Simulation summary

1. niobium dioxyfluoride [P4_2/m, #84]: a fit to the RPA's screening (on r2SCAN's bands) inverse range of the dielectric screening 1.21 Å⁻¹
2. CrFe2NiB4 [Pmma, #51]: DFT (r2SCAN) bulk elastic modulus 267 GPa
3. ThGaSi [I4_1md, #109]: hybrid DFT (HSE06) calculated Eg 0.00 eV
4. Zr4Os8Si3B [Pm-3m]: DFT (r2SCAN) shear modulus μ 76 GPa, E 208 GPa
5. RbTiTe2 [R-3m, #166], double counting: fixed, bands: pbesol, kelvin: 600: PBEsol+DMFT at 600 K with a fixed double counting, paramagnetic DMFT gap in the paramagnetic phase 0.0 eV, mass enhancement m*/m from DFT+DMFT 2.07, coefficient of the T-linear electronic heat capacity per formula unit in DMFT 34.0 mJ/(mol K²), maximum persistent local moment μ_loc (one Cartesian component, paramagnetic DMFT) 0.87 μ_B, maximum root-mean-square z component of the instantaneous local moment in DMFT 1.66 μ_B
6. CrPt5Ge6 [P2_1/m, #11]: DFT (r2SCAN) bulk elastic modulus 144 GPa
7. TiPd3Zn2 [P-3m1, #164], double counting: fixed, bands: r2scan, kelvin: 600: r2SCAN+DMFT at 600 K with a fixed double counting, paramagnetic DMFT gap in the paramagnetic phase 0.0 eV, mass enhancement m*/m from DFT+DMFT 1.25, maximum persistent local moment μ_loc (one Cartesian component, paramagnetic DMFT) 0.45 μ_B, maximum root-mean-square z component of the instantaneous local moment in DMFT 1.65 μ_B
8. Th2HfO6 [P2_1/c, #14], (31-1) face: DFT (r2SCAN) surface energy 0.92 J/m^2
9. Co4B6O13 [I-43m, #217], double counting: following, bands: pbesol, kelvin: 600: PBEsol+DMFT at 600 K, paramagnetic paramagnetic DFT+DMFT gap 4.8 eV, maximum persistent local moment μ_loc (one Cartesian component, paramagnetic DMFT) 2.86 μ_B, maximum root-mean-square z component of the instantaneous local moment in DMFT 2.89 μ_B
10. GdBiO3 [R-3, #148]: DFT (r2SCAN) stabilisation energy of spiral magnetic order with respect to the lowest-energy collinear order 0.0 meV per magnetic atom, deviation from collinearity of the nearest mutually rotated spins in the spin spiral 0.00 deg, turn angle per unit length of the magnetic spiral 0 ° per nm
11. Cu2ZnSiSeS3 [Cm], (111) surface: DFT (r2SCAN) surface energy 0.55 J/m^2
12. Ba5YO6 [C2/m, #12]: DFT (r2SCAN) ρ_calc 6.16 g/cm3, energy above the lowest-energy combination of other phases 33 meV/atom, cohesive energy per atom 5.47 eV/atom, D(EF) 0.16 per eV per atom
13. trisodium borate [P2_1/c, #14], (110) face: DFT (r2SCAN) (remark: perhaps lowered by a distortion) surface energy 0.60 J/m^2
14. CaCu5-type LaCo5 [P6/mmm, #191]: DFT (r2SCAN) volume 14.8 Å3/atom [observed: volume 14.96 Å³/atom (diffraction)]
15. CuTa2Se4 [F-43m, #216]: r2SCAN+rVV10 magnetization M 0.00 μ_B/atom
16. MnAlZrO5 [P2_1/c, #14]: hybrid DFT (HSE06) magnetization M 0.00 μ_B/atom
17. stannite-type CCdTS: r2SCAN+rVV10 shear modulus μ 25 GPa, E 67 GPa
18. La2PtO5 [C2/c, #15]: DFT (r2SCAN) calculated Eg 1.50 eV
19. Sm2MgS4 [Fd-3m, #227]: TASK (remark: 4f levels left out) calculated TASK lowest direct band gap minus fundamental band gap 0.00 eV
20. Si5O6N4H4 [I-4]: r2SCAN+rVV10 formation energy per atom -1.83 eV/atom
21. FeCo3Ni3B3 [P6_3mc, #186]: DFT (PBEsol) volume 8.9 Å3/atom
22. CuIn2AsS2 [I-4m2, #119]: DFT (r2SCAN) ρ_calc 5.07 g/cm3, energy above the lowest-energy combination of other phases 34 meV/atom, D(EF) 0.00 per eV per atom
23. TiFeAl [P-3m1, #164]: DFT (r2SCAN) shear modulus μ 91 GPa, E 221 GPa
24. Hf4NiB [Pc, #7]: DFT (r2SCAN) calculated Eg 0.00 eV
25. KCr3O8 [C2/m, #12]: r2SCAN+U volume 14.8 Å3/atom [observed: volume 14.85 Å³/atom (diffraction)]
26. Mn3CoAl10 [P6_3/mmc, #194]: DFT (r2SCAN) volume 14.3 Å3/atom
27. Pb3CdZn2O6(OH)6 [P2_1/c, #14]: hybrid DFT (HSE06) calculated fundamental gap including spin–orbit effects 1.72 eV
28. V3CoNi2Si3 [P2_1/c, #14], (100) face: DFT (r2SCAN) surface energy 2.62 J/m^2
29. Sc2Ta3Ir5 [P2_1/m, #11]: DFT (r2SCAN) formation energy per atom -0.78 eV/atom
30. Zn3O2 [P-4m2]: DFT (r2SCAN) ρ_calc 6.11 g/cm3, cohesive energy per atom 3.27 eV/atom, D(EF) 0.074 per eV per atom
31. SnSe7 [P-1, #2]: r2SCAN+rVV10 volume 27.3 Å3/atom
32. Y2PtGe [P21/m]: DFT (r2SCAN) ρ_calc 8.10 g/cm3, energy above the lowest-energy combination of other phases -15 meV/atom, cohesive energy per atom 5.65 eV/atom, D(EF) 0.18 per eV per atom